{"formula": "chalcopyrite ZnSnAs₂", "xc": "DFT (PBE)", "net magnetic moment [μB/atom]": 0.0}
{"formula": "hexagonal LaNi₄Cu", "sg": "No. 191", "xc": "DFT (r2SCAN)", "density [g/cm³]": 8.51, "energy above competing phases [meV/atom]": 0, "cohesive energy [eV/atom]": 4.63, "states at Fermi level [per eV per atom]": 0.61}
{"formula": "monoclinic Ho₄B₂O₉", "sg": "No. 5", "xc": "DFT (PBE)", "volume [Å³/atom]": 13}
{"formula": "triclinic NiTiO₃", "sg": "No. 1", "measured": "NiTiO3 (R-3): formation enthalpy -1202 kJ/mol, or -2.492 eV/atom (298 K, Kubaschewski's thermochemical tables)", "xc": "r2SCAN+U", "formation energy [eV/atom]": -2.4}
{"formula": "orthorhombic Cs₄PdSn₄", "sg": "No. 23", "xc": "hybrid DFT (HSE06)", "calculated band gap [eV]": 1.0}
{"formula": "Yb5Pt3", "sg": "P63/mcm", "xc": "DFT (r2SCAN)", "net magnetic moment [μB/atom]": 0.0}
{"formula": "rhombohedral La₂CuNiO₆", "sg": "No. 148", "xc": "DFT (r2SCAN)", "formation energy [eV/atom]": -2.4}
{"formula": "cubic MgHfCo₄", "sg": "No. 216", "case": "no spin", "xc": "DFT (PBE)", "density [g/cm³]": 9.33, "cohesive energy [eV/atom]": 4.88, "states at Fermi level [per eV per atom]": 1.20}
{"formula": "elpasolite Cs₂NaYBr₆", "measured": "volume 36.12 Å³/atom (diffraction)", "xc": "r2SCAN+rVV10", "volume [Å³/atom]": 35}
{"formula": "tetragonal RaMn₂N₂", "sg": "No. 139", "xc": "DFT (r2SCAN)", "volume [Å³/atom]": 15}
{"formula": "monoclinic TiSi₂O₆", "sg": "No. 5", "xc": "hybrid DFT (HSE06)", "formation energy [eV/atom]": -3.0}
{"formula": "Ra2MnCl6", "sg": "R-3", "xc": "DFT (r2SCAN)", "largest atomic moment [μB]": 4.40, "magnetisation [T]": 0.00, "lead of parallel spins over the best other order [meV per magnetic atom]": -2}